Within r²SCAN, Cu4NiAl5 (space group P4/mmm) is found to have a bulk modulus of 144 GPa. CdTiGa2 (space group P4/mmm) was studied in PET-MAD-S 1.6 (machine-learned potential), where its bulk modulus equals 91 GPa. Within SevenNet-0 (machine-learned potential), InGa4Al2As7 (space group R3m) is found to have a bulk modulus of 57 GPa. MoWCr10 (space group P-1) was studied in GGA-PBEsol, where its bulk modulus equals 281 GPa. Within PET-OMat-S (machine-learned potential), VZn5Ag2 (space group I4/mmm) is found to have a bulk modulus of 93 GPa. TiRuCoCu (space group Pmmm) was studied in MACE-MPA-0 (machine-learned potential) (remark: doubtful: it relaxed to a cell whose proportions differ from the given one's by over 8%), where its bulk modulus equals 201 GPa. Within GGA-PBEsol, NaCuI6 (space group P-1) (at the lattice parameters of NaAuI6) is found to have a bulk modulus of 6 GPa. Hf2MoMn3 (space group R-3m) was studied in MACE-MPA-0 (machine-learned potential), where its bulk modulus equals 181 GPa. Experimentally, VFe (Pm-3m) has a bulk modulus of 176 GPa (ultrasonic pulse-echo). Within GGA-PBEsol, VFe (space group Imma) is found to have a bulk modulus of 193 GPa. Hf6MoSi (space group Pm-3) was studied in PET-OMAD-S (machine-learned potential), where its bulk modulus equals 117 GPa. Within PET-MAD-S 1.6 (machine-learned potential), La4Li4SiGe3 (space group C2) (on the lattice of La4Zn4SiGe3) is found to have a bulk modulus of 50 GPa. Lu2Bi4O9 (space group C2/m) was studied in MACE-MPA-0 (machine-learned potential), where its bulk modulus equals 84 GPa. CaIrFeGe2 (space group I-4m2) was studied in PET-OMat-S (machine-learned potential), where its bulk modulus equals 105 GPa. Within SevenNet-0 (machine-learned potential), CaScSeS (space group R3m) is found to have a bulk modulus of 66 GPa. Ag2ZrCl6 (space group R-3) was studied in PET-MAD-S 1.6+D3(BJ) (machine-learned potential), where its bulk modulus equals 21 GPa. Within MACE-MPA-0 (machine-learned potential), Ag2Sn3PbAs6 (space group P1) is found to have a bulk modulus of 44 GPa. Within MACE-MPA-0 (machine-learned potential), Y2Zr2Se7 (space group C2/m) is found to have a bulk modulus of 32 GPa. Measurements on BaSe (Fm-3m) find a bulk modulus of 41.5 GPa. barium monoselenide (space group P6_3/mmc) was studied in r²SCAN, where its bulk modulus equals 37 GPa. Within SevenNet-0+D3(BJ) (machine-learned potential), Rb4HfO4 (space group I-42m) is found to have a bulk modulus of 12 GPa. Within GGA-PBEsol, UCuAs2 (space group P4/nmm) is found to have a bulk modulus of 115 GPa. Sc3Zn4 (space group I4/mmm) was studied in GGA-PBEsol, where its bulk modulus equals 79 GPa. Sc5P4S (space group I4/mmm) was studied in r²SCAN, where its bulk modulus equals 103 GPa. Within PET-OMAD-S (machine-learned potential), TiTa2Nb4 (space group C2/m) is found to have a bulk modulus of 147 GPa. Within PET-OMat-S (machine-learned potential), LaYMn4Si4 (space group Cmmm) is found to have a bulk modulus of 118 GPa. Ti2W7 (space group P-3m1) was studied in PET-OMat-S (machine-learned potential), where its bulk modulus equals 247 GPa. Cd5Zn2Se3Te4 (space group R3m) was studied in MACE-MPA-0 (machine-learned potential), where its bulk modulus equals 39 GPa. Within GGA-PBEsol, gallium orthoniobate (space group Cmmm) is found to have a bulk modulus of 201 GPa. Within SevenNet-l3i5 (machine-learned potential), TiMo7 (space group Cmmm) is found to have a bulk modulus of 242 GPa. PdAu6Al (space group P4/mmm) was studied in MACE-MPA-0 (machine-learned potential), where its bulk modulus equals 134 GPa. MnIr8 (space group I4/mmm) was studied in PET-OMat-S (machine-learned potential), where its bulk modulus equals 266 GPa. Within PET-OMat-S (machine-learned potential), Ti4AlN4 (space group I4/m) is found to have a bulk modulus of 213 GPa. Within Stillinger-Weber (force field), Zn4S3Se (space group P-4m2) is found to have a bulk modulus of 82 GPa.